Calculated properties

| compound | symmetry | system | measured | functional | remark | ionization potential (IP) [eV] |
|---|---|---|---|---|---|---|
| Br₃CsPd | #12 | (010) surface plane, t_film = 21.4 Å | - | DFT (PBEsol) | - | 6.06 |
| aluminum phosphide | #136 | (001) surface plane, t_film = 15.6 Å | - | rSCAN | - | 5.85 |
| CsCl-type potassium fluoride | - | (110) surface plane, t_film = 6.7 Å | KF (Fm-3m): ionisation energy = 10.44 eV (photoelectric threshold) | DFT (LDA) | - | 5.78 |
| Ga₂MgN₄Si | #121 | (100) surface plane, t_film = 11.4 Å | - | DFT (r2SCAN) | - | 6.09 |
| Cs₂H₆Si | #225 | (110) surface plane, t_film = 5.9 Å | - | DFT (PBEsol) | - | 4.25 |
| HgMg₂S₃ | #43 | (010) surface plane, t_film = 12.1 Å | - | optB88-vdW | - | 6.51 |
| perovskite YGaO3 | Pnma | (100) surface, 5.5 Å film | - | DFT (PBEsol) | - | 5.79 |
| Mo₃S₃SeTe₂ | #8 | 2D form, 2-layer | - | HSE12s | doubtful | 4.28 |
| Ga2S2Te | Cc | (010) surface, 6.9 Å film | - | DFT (PBEsol) | - | 5.47 |
| As₂Li₄Sr | #166 | (112̄0) surface plane, t_film = 4.4 Å | - | hybrid DFT (HSE06) | - | 3.30 |
| cesium silver bismuth chloride | #87 | (100) surface plane, t_film = 11.3 Å | Cs2AgBiCl6 (Fm-3m): ionisation energy = 6 eV (film, UPS) | DFT (r2SCAN) | - | 5.80 |
| Al₃AsGaP₃ | - | (112̄0)-oriented film, ~10 Å thick, indexed on the ordered crystal's axes | - | DFT (PBEsol) | - | 5.61 |